Simulation summary

1. ZnK2Cs2As2 (R-3m): DFT (PBEsol) (remark: without LO-TO splitting) highest Γ-point phonon frequency 321 1/cm
2. SnPb4Se2Te3 (R3m), (0001) biaxial strain, ε∥ = -4.5%, ε⊥ = 0: r2SCAN meta-GGA (remark: without LO-TO splitting) highest Γ-point phonon frequency 158 1/cm
3. NiFe2Mo (P4/mmm), under an applied pressure of 2.5 GPa: MACE-MPA-0 (machine-learned potential) (remark: without LO-TO splitting) highest Γ-point phonon frequency 246 1/cm
4. H3BOF4 (P-1), at 6 GPa: HSE06+D3(BJ) (remark: without LO-TO splitting) highest Γ-point phonon frequency 3348 1/cm
5. Ga3NPSb (P3m1), under an applied pressure of 6 GPa: HSE06 hybrid DFT (remark: without LO-TO splitting) highest Γ-point phonon frequency 615 1/cm
6. CdZn2HgTe4 (Pm): r2SCAN meta-GGA (remark: without LO-TO splitting) highest Γ-point phonon frequency 176 1/cm
7. rock-salt BaO (Fm-3m), +0.8% uniaxial strain along [001]: r2SCAN meta-GGA (remark: without LO-TO splitting) highest Γ-point phonon frequency 111 1/cm; vs measured: unstrained BaO (Fm-3m): highest zone-centre phonon = 146 cm⁻¹ (infrared TO mode)
8. MgSiAsP (I212121): DFT (PBEsol) (remark: without LO-TO splitting) highest Γ-point phonon frequency 464 1/cm
9. Zn4AuZr (P6/mmm): PET-MAD-S 1.6 (machine-learned potential) (remark: without LO-TO splitting) highest Γ-point phonon frequency 232 1/cm
10. ZnNiNa2O4 (P2/m), under uniaxial strain of +2.4% in the [100] direction, other dimensions fixed: PET-MAD-S 1.6 (machine-learned potential) (remark: without LO-TO splitting) highest Γ-point phonon frequency 564 1/cm
11. AlIn2Y3 (P4/mmm): DFT (PBEsol) (remark: without LO-TO splitting) highest Γ-point phonon frequency 240 1/cm
12. SnBe2SiAs4 (I-4), (110) biaxial strain, ε∥ = +1.6%, ε⊥ = 0: HISS (remark: without LO-TO splitting) highest Γ-point phonon frequency 536 1/cm
13. In4P2AsSb (R3m): DFT (PBEsol) (remark: without LO-TO splitting) highest Γ-point phonon frequency 310 1/cm
14. Mo2TaN (C2/m): MACE-MPA-0 (machine-learned potential) (remark: without LO-TO splitting) highest Γ-point phonon frequency 447 1/cm
15. AuBa2P (Fm-3m), ε_biax = -1.5% in the (111) plane: DFT (PBEsol) (remark: without LO-TO splitting) highest Γ-point phonon frequency 159 1/cm
16. Al4P3As (R3m), under an applied pressure of 4 GPa: r2SCAN meta-GGA (remark: without LO-TO splitting) highest Γ-point phonon frequency 487 1/cm
17. Pd2Ti3Hf (P4mm): DFT (PBEsol) (remark: without LO-TO splitting) highest Γ-point phonon frequency 300 1/cm
18. Nb4Si3GeSe4 (I-42m): rVV10 (remark: without LO-TO splitting) highest Γ-point phonon frequency 450 1/cm
19. CrVMoNbC2 (P4mm): DFT (PBEsol) (remark: without LO-TO splitting) highest Γ-point phonon frequency 708 1/cm
20. SnSi5C2 (Amm2): r2SCAN meta-GGA (remark: without LO-TO splitting) highest Γ-point phonon frequency 738 1/cm
21. HfTaNbC2 (Imm2), -1% biaxial strain in the (001) plane: MACE-MPA-0 (machine-learned potential) (remark: without LO-TO splitting) highest Γ-point phonon frequency 647 1/cm
22. Al3Ga4As3Sb4 (R3m): DFT (PBEsol) (remark: without LO-TO splitting) highest Γ-point phonon frequency 356 1/cm
23. Ge2S3 (R-3), -1% uniaxial strain parallel to [0001]: r2SCAN+rVV10 (remark: without LO-TO splitting) highest Γ-point phonon frequency 312 1/cm
24. Cd3ZnSSe2Te (Cm): PET-OMat-S (machine-learned potential) (remark: without LO-TO splitting) highest Γ-point phonon frequency 249 1/cm